Computed values

compound & symmetry & system & method & result & experimental value \\
\hline
Li$_3$V$_2$O$_5$ & P$\bar{1}$ & element: V & PBEsol+U+V (U and V by linear response) & largest moment of an atom by PBEsol+U+V 1.49 μB & - \\
infinite-layer CaCuO$_2$ & - & - & DFT-HSE06 & calculated least direct gap 3.07 eV & - \\
CaLu$_2$HfO$_6$ & P$\bar{1}$ & - & r2SCANh & net moment 0.0 μB per atom & - \\
Pr$_2$CoAlO$_6$ & P2/c & - & DFT-r2SCAN & energy of formation -3.0 eV per atom & - \\
Li$_2$ZnSn$_5$ & I$\bar{4}$2d & - & DFT-r2SCAN & density 5.16 g/cm³; energy above competing phases 86 meV/atom; cohesive energy 2.73 eV/atom & - \\
tetragonal Pr$_2$NiO$_4$ & I4/mmm & - & r2SCAN+U & density 7.28 g/cm³; energy above competing phases 22 meV/atom & - \\
K$_2$CuMnFeS$_4$ & P4$_2$22 & - & DFT-r2SCAN & largest altermagnetic splitting 0.20 eV; mean altermagnetic splitting 0.042 eV; lead of the best altermagnetic order over the best other 3.0 meV per magnetic atom & - \\
CaBeSiS$_4$ & I$\bar{4}$ & - & DFT-PBE & volume 21 Å³ per atom & - \\
Na$_2$FeH$_5$ & Cm & - & DFT-HSE06 & calculated least direct gap 2.63 eV & - \\
Mn$_3$TiO$_6$ & P1 & - & r2SCAN+U & largest atomic moment 3.92 μB; magnetisation 0.00 T; lead of parallel spins over the best other order -29 meV per magnetic atom & - \\
NiI & F$\bar{4}$3m & - & r2SCAN+rVV10 & net moment 0.4 μB per atom & - \\
Rb$_5$Cu$_4$O$_9$ & Immm & - & DFT-r2SCAN & largest atomic moment 0.92 μB; magnetisation 0.00 T; lead of parallel spins over the best other order -1 meV per magnetic atom & - \\
Li$_2$B$_2$O$_5$ & Cmcm & - & DFT-PBE & net moment 0.0 μB per atom & - \\
SrCaCu & P6$_3$mc & - & DFT-PBE & net moment 0.0 μB per atom & - \\
scheelite-type BaMoO$_4$ & - & - & DFT-r2SCAN & energy of formation -2.8 eV per atom & formation enthalpy -1550 kJ/mol (scheelite, tetragonal, powder, 298.15 K, solution calorimetry) \\
LiTl$_2$IrF$_6$ & P$\bar{3}$m1 & - & DFT-r2SCAN & energy of formation -2.1 eV per atom & - \\
Tl$_5$AuI$_4$ & P4/m & - & DFT-HSE06 & calculated band gap 1.2 eV & - \\
YZrO$_2$N & P6$_3$cm & - & DFT-HSE06 & calculated band gap 3.2 eV & - \\
LuAgF$_4$ & Cm & - & DFT-HSE06 & volume 13 Å³ per atom & - \\
Tl$_3$Hg$_2$ScO$_3$ & P2$_1$/m & - & r2SCAN+rVV10 & bulk modulus 28 GPa & - \\
TiAl2 & Immm & - & DFT-r2SCAN & energy of formation -0.2 eV per atom & - \\
Hf2W3Al & R-3m & - & DFT-r2SCAN & net moment 0.0 μB per atom & - \\
GdTaGe & P4/nmm & - & DFT-r2SCAN & net moment 2.6 μB per atom & - \\
TlCoIO$_6$ & P312 & - & r2SCAN+U & energy of formation -0.8 eV per atom & - \\